chalcopyrite CuGaTe2
functional: r2SCAN
minimum site-exchange energy of two unlike atoms: 0.81 eV

Ti2CS MAX phase, (0001) surface plane
functional: r2SCAN
workfunction: 5.20 eV

TaNb2O6 [P2_1/c, no. 14]
functional: r2SCAN
elastic shear modulus: 89 GPa
elastic modulus: 237 GPa

Cr2O3 [R-3c, no. 167]
functional: r2SCAN+U
maximum local moment m_max: 2.40 μ_B
μ_0M_s: 0.00 T
energy gain of the FM state over the most stable alternative spin configuration: -46.1 meV per magnetic atom
experiment: ordered moment = 2.8 μB (corundum, for Cr, neutron diffraction)

SrIn2S4 [Pnma, no. 62]
functional: r2SCAN+rVV10
volume: 22.3 Å³ per atom
experiment: SrIn2S4 (Fddd): volume = 25.66 Å³/atom (diffraction)

Mg3ZrCd4 [P4/mmm, no. 123]
functional: r2SCAN+rVV10
elastic shear modulus: 33 GPa
elastic modulus: 85 GPa

Mn4Co5Ga [R-3m, no. 166], (01-12) surface plane
functional: r2SCAN
γ_surf: 2.34 J m-2

Sc3Ni6Pb5 [Immm, no. 71]
functional: r2SCAN
net magnetization: 0.00 Bohr magnetons per atom

PdTe5 [P2/m]
functional: r2SCAN
density ρ: 6.97 g/cc
decomposition energy ΔEd (compound minus competing phases): 33 meV per atom
cohesive energy: 2.71 eV/atom
DOS at the Fermi level: 0.38 per eV per atom

CuPdAsSe2 [P21/c]
functional: r2SCANh
calculated E_gap: 0.14 eV

CoNi2 [Immm, no. 71], Mg interstitial defect
functional: r2SCAN
remark: with one Co atom pushed out of its site
single-Mg insertion potential: -2.19 V
volume change on inserting one Mg atom: 24.3 Å3

Mg3NiO4 [I4/mmm]
functional: r2SCAN+U
density ρ: 4.39 g/cc
decomposition energy ΔEd (compound minus competing phases): -4 meV per atom

rock-salt NbC [Fm-3m, no. 225]
functional: r2SCAN
surface energy of the easiest face's energetically favored termination at the upper limit of the C chemical potential: 1.49 J m-2
Φ (lowest-energy face, lowest-energy termination, C-rich limit): 3.64 eV

tetragonal W5Si3, (213) surface plane
functional: r2SCAN
γ_surf: 1.95 J m-2

CuGe2As3 [Cc, no. 9]
functional: r2SCAN+rVV10
remark: 30% if the elements aren't told apart
fraction of the Wulff shape covered by the predominant {hkl} family: 14 %

PrLuO3 perovskite
functional: the study of doping limits (r2SCAN, against HSE06's band edges)
n-type pinning energy below the CBM: 0.93 eV

MgAsSe3 [C2/m]
functional: r2SCAN+rVV10
elastic shear modulus: 17 GPa
elastic modulus: 41 GPa

BaFeTeO6 [P312, no. 149]
functional: r2SCAN+U
elastic shear modulus: 39 GPa
elastic modulus: 104 GPa

ZnN2H4Te [P21]
functional: r2SCAN+D4
net magnetization: 0.00 Bohr magnetons per atom

SnTe3 [P4/mmm, no. 123], (114) surface plane
functional: r2SCAN+rVV10
γ_surf: 0.29 J m-2

CdZn3S4 [I-42m, no. 121], (102) surface plane
functional: r2SCAN
remark: on (102), next to S and Zn
r2SCAN activation energy for H2 dissociation from the gas phase: 1.068 eV
dissociation barrier of adsorbed H2 (r2SCAN): 1.15 eV
ETS for H2 dissociation in r2SCAN: 1.07 eV
r2SCAN final-state (FS) energy of H2 split into neighbouring adsorbates: 0.85 eV

rock-salt YO
functional: r2SCAN+rVV10
net magnetization: 0.00 Bohr magnetons per atom

orthorhombic-I HfO2
functional: a fit to the RPA's screening (on r2SCAN's bands)
range-separation parameter: 1.50 Å⁻¹

Ba2SnTe3 [C2/c, no. 15]
functional: r2SCAN+rVV10
elongation of the equilibrium morphology: 1.05
flatness of the crystal's equilibrium form: 1.11
fraction of the Wulff shape covered by the predominant {hkl} family: 37 %
average surface energy of the equilibrium crystal shape: 0.35 J m-2
formation energy E_f of 5 nm NPs: -1.333 eV/atom
Wadell sphericity of the Wulff polyhedron: 0.866

GdV3O9 [C2/c]
functional: r2SCAN+rVV10
elastic shear modulus: 13 GPa
elastic modulus: 33 GPa

SrO3 [Aea2], interstitial He
functional: r2SCAN
remark: in a cell of 16 atoms
E_bind (single He interstitial): -0.63 eV
volume change on inserting one He atom: 4.6 Å3

Co5Si2B [I4/mcm, no. 140], isolated Au solute atom
functional: r2SCAN
enthalpy of dissolution per Au atom: 2.17 eV
heat of solution of gold at its solubility limit: 2.17 eV
lattice volume change per dissolved gold atom: 9.7 Å3

langasite-type Ba3Ga3NbSi2O14
functional: the Bethe-Salpeter equation (on r2SCAN's bands)
BSE binding energy of the lowest singlet exciton: 1.573 eV
first bright exciton energy above S1: 0.000 meV
energy of the first non-dark singlet exciton relative to the lowest singlet: 0.000 meV
total oscillator strength per unit volume of the lowest-energy bright exciton: 0.27 per nm³
oscillator strength of the first bright exciton along its strongest polarization direction: 0.8 per nm³
singlet–triplet exchange splitting of the lowest exciton: 286.6 meV

half-Heusler ScNiBi
functional: r2SCAN
net magnetization: 0.00 Bohr magnetons per atom

GdNiC2 [Amm2], (102) surface
functional: r2SCAN
γ_surf: 1.59 J m-2

Sn2OF5 [C2/m, no. 12]
functional: HSE06
formation energy: -2.35 eV/atom

(NO2)8BiSb7F48 [Immm, no. 71]
functional: HSE06
calculated E_gap: 5.25 eV